First-principles data

CsRbH2Br4 (I422) by WC -> conduction-band effective mass 0.34 m_0
ScCuMnGe2 (I-4m2) by PET-OMat-S (machine-learned potential) (remark: without LO-TO splitting) -> highest Γ-point phonon frequency 275 cm⁻¹
Li4SrAs2 (R-3m), at the lattice parameters of Li4SrP2 by SCAN0 -> computed bandgap 2.30 eV
Be2SrAs2 (P-3m1) by SOGGA -> directionally averaged hole effective mass (harmonic mean) 0.214 m_0, modulus of rigidity (Hill average) 37.39 GPa, VRH-averaged elastic modulus E 95.60 GPa, c11 149.2 GPa, c12 28.97 GPa
NbRe4 (I4/mmm) by DFT-PBEsol (remark: without LO-TO splitting) -> highest Γ-point phonon frequency 220 cm⁻¹
CaNi3ZnAl (P2/m), -1.5% uniaxial strain along [100], other dimensions held by PET-OMat-S (machine-learned potential) -> lowest optical-branch frequency at the BZ center (negative for an imaginary mode) 121.4 cm⁻¹
CsAgH4N2 (Pm) by PET-OMAD-S (machine-learned potential) -> lowest optical-branch frequency at the BZ center (negative for an imaginary mode) -408.3 cm⁻¹
Ba2SrCaC4O12 (Pm) by DFT-HSE06 -> average bond length from Ca to its 7 closest atoms 2.432 angstrom, average bond length from Sr to its 7 closest atoms 2.512 angstrom
SrRhSi (P4/nmm) by DFT-PBEsol -> formation enthalpy -0.81 eV atom⁻¹
In5Al2As4P3 (R3m), +6.75% shear strain between [1-100] and [0001] by DFT-PBEsol -> lowest optical-branch frequency at the BZ center (negative for an imaginary mode) 25.87 cm⁻¹
LaAgSb2 (P4/nmm) by DFT-r2SCAN -> mean atomic volume 26.9 Å³/atom
AgAuSn4 (P4/mmm) by DFT-PBEsol -> mean atomic volume 24.9 Å³/atom
Sc2InYN4 (Cmmm) by DFT-r2SCAN -> conduction-band effective mass 0.34 m_0
BeCdZn2Te4 (R3m) by DFT-PBEsol -> formation enthalpy -0.34 eV atom⁻¹
PtPbF6 (R-3) by DFT (LDA) -> directionally averaged hole effective mass (harmonic mean) 2.134 m_0
BaAg2TiF8 (P2/m), (100) biaxial strain, ε = +1.5% by DFT-r2SCAN (remark: without LO-TO splitting) -> highest Γ-point phonon frequency 590 cm⁻¹
MgCu2O3 (Pmmn) by DFT-PBEsol -> mean atomic volume 10.0 Å³/atom; vs experiment: volume 9.94 Å³/atom (diffraction)
KTaO3 (Pm-3m), [110], [001] shear strain component = +3.6% by DFT-PBEsol -> computed smallest valence-to-conduction band gap at the same k-point 2.606 eV; vs experiment: unstrained KTaO3 (Pm-3m): smallest direct gap 4.35 eV (single crystal, spectroscopic ellipsometry)
Ba2S3 (P-1) by DFT-PBEsol -> mean atomic volume 28.7 Å³/atom
Zr6Cr3Ir2Au (Cmmm) by r2SCAN+rVV10 -> mean atomic volume 17.8 Å³/atom
Tl2Ga2AlAs5 (R3m) by DFT-HSE06 -> mean atomic volume 25.8 Å³/atom
In3B4P4As3 (R3m) by PET-MAD-S 1.6 (machine-learned potential) -> formation enthalpy -0.09 eV atom⁻¹
PrCrO3 (R-3c) by DFT-PBEsol -> formation enthalpy -2.73 eV atom⁻¹
KNaCdSnS4 (I-4) by DFT-PBEsol -> mean atomic volume 26.3 Å³/atom
NiAs-type IrSn, at 6 GPa by r2SCAN+SOC -> mean atomic volume 18.8 Å³/atom; vs experiment: IrSn (P63/mmc) at ambient pressure: volume 19.05 Å³/atom (diffraction)
FrBe2BO3F2 (R32), (0001) biaxial strain, ε = -2% by DFT-PBEsol -> static k value 5.4
HgMg4Se4Te (Imm2) by LAK (remark: doubtful) -> directionally averaged hole effective mass (harmonic mean) 0.565 m_0
Fe2P-type Pt2Ge by LAK -> mean density of states in a window of roughly ±0.2 eV centred on E_F 0.196 states/eV per atom
LaOBr (P4/nmm) by PBEsol+U -> lowest optical-branch frequency at the BZ center (negative for an imaginary mode) 93.09 cm⁻¹
SrZn2AlSi (Imm2), at the lattice parameters of CaZn2AlSi by DFT (LDA) -> computed bandgap 0.00 eV
Pb3HgSeTe3 (Amm2) by DFT-r2SCAN -> directionally averaged hole effective mass (harmonic mean) 0.160 m_0
MgHg2ZnSe4 (R3m) by DFT-HSE06 -> formation enthalpy -0.71 eV atom⁻¹